First-principles data

* BaMgPH (#129): r2SCAN magnetization M 0.00 μ_B/atom
* LiDySb2 (P4/nmm): r2SCAN atomic volume 24.4 Å³/atom
* SbSeCl (#166): optB86b-vdW E_f -0.60 eV atom⁻¹
* Cs2CrTiCl6 (#14), transition: Curie: r2SCAN linear response Weiss constant θ from linear-response Jij -258 K
* VNi2Be (#123): r2SCAN B0 213 GPa
* Ba5Cd2Sb4O2 (C2/m): PBE atomic volume 30.6 Å³/atom [measured: volume = 29.47 Å³/atom (200 K, diffraction)]
* MgCu2ZnAs2 (#99): HSE06 magnetization M 0.00 μ_B/atom
* Ca2Y2Sn2O (#139): r2SCAN+rVV10 atomic volume 24.5 Å³/atom
* K2TeI6 (potassium hexaiodotellurate) (#87): HSE06 computed minimum direct band gap 2.40 eV
* Na2Ti3O7 (sodium trititanate) (#11): r2SCAN+rVV10 magnetization M 0.00 μ_B/atom
* Li2Cu3Al (P4/mmm), element: H: r2SCAN mean binding energy of hydrogen in the interstices 0.53 eV atom⁻¹, ΔV/V0 on H insertion 1.9 %, moles of H atoms taken up per mole of host formula units 1, E_hull of the H-filled phase (that phase excluded from the hull) 131 meV/atom, magnitude of the volume change per added H atom 1.4 Å³
* RbNaHfTe3 (#15): r2SCAN+rVV10 magnetization M 0.00 μ_B/atom
* ThPdAs (#194): r2SCAN maximum local magnetic moment 0.11 μ_B, magnetization 0.06 T, magnitude of the spin polarization at the Fermi level 22 %, FM stabilisation energy against the most favourable competing order 5.2 meV per magnetic atom
* Ca10Mn2N7 (P-3m1): r2SCAN maximum local magnetic moment 3.42 μ_B, magnetization 0.00 T, magnitude of the spin polarization at the Fermi level 0.0 %, FM stabilisation energy against the most favourable competing order -469 meV per magnetic atom
* Na2Ni2F9 (#146): r2SCAN+U E_f -2.07 eV atom⁻¹
* BaCaAsF (#129): r2SCAN magnetization M 0.00 μ_B/atom
* TlYS2 (#166): r2SCAN atomic volume 26.2 Å³/atom
* Na3Fe2O5 (#2): r2SCAN+U atomic volume 11.0 Å³/atom
* Mo2Be10C7 (#166): r2SCAN atomic volume 7.4 Å³/atom
* VIr3 (Pm-3m), (111) surface: r2SCAN vacuum work function 5.41 eV
* SrBiO3 (R-3): r2SCAN+U density ρ 7.30 g cm⁻³, ΔE vs. competing phases 22 meV/atom
* CsMn2F6 (#227): PBE atomic volume 17.1 Å³/atom
* Tl2CuCoCl6 (#87): r2SCAN+U+rVV10 E_f -1.00 eV atom⁻¹
* Hf2Pd (#139): r2SCAN atomic volume 19.3 Å³/atom [measured: volume = 19.48 Å³/atom (diffraction)]
* GeB4O7 (#1): r2SCAN density ρ 3.72 g cm⁻³, ΔE vs. competing phases 36 meV/atom, cohesive energy 6.36 eV atom⁻¹
* LiBeN (#14): r2SCAN E_f -0.95 eV atom⁻¹
* BaAg2S2 (#164), element: Ba: PBEsol, harmonic Ba RMS thermal displacement per Cartesian direction at 298 K from PBEsol 0.100 angstrom
* Sr2PtHfO6 (#87): r2SCAN atomic volume 12.9 Å³/atom
* GdPtBe (Pnma): r2SCAN (remark: the magnetic order is undecided) magnetization M 2.48 μ_B/atom
* HfCo2 (#194): r2SCAN E_f -0.25 eV atom⁻¹ [measured: HfCo2 (Fd-3m): formation enthalpy = -118 kJ/mol (by direct synthesis calorimetry)]
* Ta3C2N (#166): PBEsol full-QHA αV/3 at 300 K (PBEsol) 5.2 ppm/K, proportion of the expansion from γ > 0 modes offset by γ < 0 modes at 300 K in PBEsol 0.0 %
* Cs2PdBr2Cl3 (I4/mmm): HSE06 computed band gap 1.33 eV